Simulation summary

PBEsol gives Ga7As6Sb (space group R3m) a density ρ of 5.347 g/cm^3, an average nearest-neighbor distance of 2.460 Å, an a of 4.052 Å, a unit-cell parameter c of 69.42 Å and a mean Ga-site bond distance (CN = 4) of 2.481 Å.
PBEsol gives Mn1 Ni2 Pt1 (space group R-3m) (remark: not the ground state) a density of states within about 0.2 eV of the Fermi energy of 1.493 states/eV per atom, a mean carrier speed at the Fermi energy of 2.410 10⁵ m/s, an electron spin polarization in an energy window around EF of -1.76 % and a highest spin magnetic moment among all atomic sites of 2.800 μB.
PET-OMat-S (machine-learned potential) predicts that TaMo2Cu2Al6 (space group Cm) has a ΔHf of -0.15 eV/atom.
PBE+D3 gives Al1 Ga3 O6 (space group R3) ((10-10) plane strained biaxially by -1.6%) (remark: doubtful) a harmonic mean of the directional hole effective masses of 1.528 m0.
PBE gives Hf2 O8 Sn1 Zr1 (space group Pmm2) (remark: doubtful) a harmonic mean of the directional hole effective masses of 1.501 m0.
PBE predicts that Fe4 Sr1 Zr1 (space group F-43m) (ferromagnetic configuration) has an average volume per atom of 16.1 Å^3/atom.
PBE predicts that Cd1 Ge1 In2 O6 (space group P-6m2) (pressure: 16 GPa) has a density of states within about 0.2 eV of the Fermi energy of 0.092 states/eV per atom.
PBE+D3(BJ) gives ZrSe2 (space group P-3m1) a bulk modulus B of 36 GPa.
r²SCAN+D3(BJ) predicts that disilicon hexabromide (space group C2/m) has a lowest Γ-point phonon frequency excluding acoustic modes (imaginary reported as negative) of 21.40 1/cm.
rVV10 predicts that GeBi3SbSe7 (space group P3m1) has a calculated direct band gap of 0.158 eV.
r2SCAN gives Au7 Pt1 (space group Fm-3m) a ΔHf of 0.00 eV/atom.
PBE gives a sheet of WMoSe4 (on the lattice of WMoS4) an electron affinity χ of 3.66 eV.
r2SCAN gives a 2D form of Sc1 Te3 a density of states within about 0.2 eV of the Fermi energy of 0.292 states/eV per atom.
PBEsol gives GaAlInP3 (space group P3m1) a harmonic mean of the directional hole effective masses of 0.248 m0, a G_VRH of 41.48 GPa, a Young's modulus E in the Hill approximation of 105.7 GPa, a single-crystal elastic constant C11 of 140.3 GPa and a single-crystal elastic constant C12 of 49.70 GPa.
rigid-ion Morse (force field) gives Mg1 O2 Zn1 (space group P4/mmm) ((100) plane strained biaxially by -2.25%) an E_strained − E_unstrained of 11.11 meV atom⁻¹ and an avg. in-plane stress (+ = tension) of -8.785 GPa.
r²SCAN+rVV10 predicts that Cd1 Pb1 S1 Se1 (space group R3m) has an electron effective mass m* of 0.23 m0.
PBE0 gives Al2 B3 N5 (space group C2) a calculated direct band gap of 5.872 eV.
PBE gives half-Heusler hafnium nickel stannide (space group F-43m) ([111] axis strained uniaxially by -4.5%) an E_strained − E_unstrained of 23.94 meV atom⁻¹ and an applied uniaxial stress (σ > 0 for tension) of -8.934 GPa.
PBEsol predicts that Cu1 Ge1 Se1 Te1 (space group P4/mmm) has a bulk modulus B of 71 GPa.
PBEsol gives C1 N1 Ti2 (space group R-3m) ([0001] axis strained uniaxially by +1.6%) an a of 2.996 Å, a unit-cell parameter c of 29.93 Å, a density ρ of 5.215 g/cm^3, an average nearest-neighbor distance of 2.120 Å, a min. Ti–1NN distance of 2.115 Å and a maximum distance from Ti to its first-shell neighbors of 2.150 Å.
PBE predicts that a 2D form of Br4 Cd1 Hg1 (in-plane uniaxial ε = +3.2%, ⊥ shortest lattice translation, other dimensions kept constant) has an E_vac − E_VBM of 7.09 eV.
SCAN gives a 2D form of molybdenum(IV) selenide (uniaxial strain εxx = +1%, x ∥ shortest lattice vector) a lowest Γ-point phonon frequency excluding acoustic modes (imaginary reported as negative) of 171.4 1/cm.
LDA gives body-centered cubic copper an a of 2.804 Å, a density ρ of 9.568 g/cm^3, an average nearest-neighbor distance of 2.429 Å and a shortest interatomic distance involving Cu of 2.429 Å. Experiment gives Cu (fcc, Fm-3m) a density of 8.92 g/cm³ (298 K).
optB88-vdW gives S4 Ta1 W1 (space group P-6m2) (remark: doubtful: it includes the strain energy of another functional's geometry) a ΔHf of -1.15 eV/atom.
PBE0@PBE predicts that Ge1 O4 Si1 (space group Cmmm) ([001] axis strained uniaxially by -1.2%) has a calculated band gap of 6.03 eV.
LDA (VWN) predicts that Si4 Ta1 Ti2 Zr1 (space group Pmmm) has a density of states within about 0.2 eV of the Fermi energy of 0.581 states/eV per atom.
MACE-MPA-0 (machine-learned potential) predicts that C1 Hf4 N3 (space group I4/mmm) (pressure: 16 GPa) has an average volume per atom of 11.2 Å^3/atom.
r2SCAN predicts that MnP-type nickel monosilicide ([001] axis strained uniaxially by -1.2%) (remark: without LO-TO splitting) has a maximum zone-center phonon frequency (no LO-TO splitting) of 410 1/cm. In the lab, NiSi (Pnma) shows a highest zone-centre phonon of 398 cm⁻¹ (film, Raman scattering at room temperature).
PBE gives CdIn2O4 (space group Fd-3m) (on the lattice of CdGa2O4) an electron effective mass m* of 0.22 m0.
revTPSS predicts that stishovite (SiO2) (space group P42/mnm) has a harmonic mean of the directional hole effective masses of 1.206 m0.
PBE predicts that rutile magnesium difluoride (space group P42/mnm) (remark: without LO-TO splitting) has a maximum zone-center phonon frequency (no LO-TO splitting) of 494 1/cm. As measured, it has a highest zone-centre phonon of 511.2 cm⁻¹ (rutile, single crystal, 300 K, Raman spectroscopy).
PBEsol predicts that Al3 As4 Ga5 P4 (space group P1) (constrained to the In5Al3P4As4 lattice) has a calculated direct band gap of 0.432 eV.